Simulation summary

## Cs<sub>2</sub>SnGeBr<sub>6</sub> in Pm
HSE06 hybrid DFT results
calculated band gap: 1.01 eV
expt.: Cs2SnGeBr6 (alloy, Pm-3m): band gap 1.9 eV (diffuse reflectance)

## SrB<sub>2</sub>S<sub>4</sub> in R-3
r2SCAN meta-GGA results
ρ: 2.49 g/cc
energy above the convex hull of competing phases: 13 meV/atom
cohesive energy of the solid: 4.80 eV atom⁻¹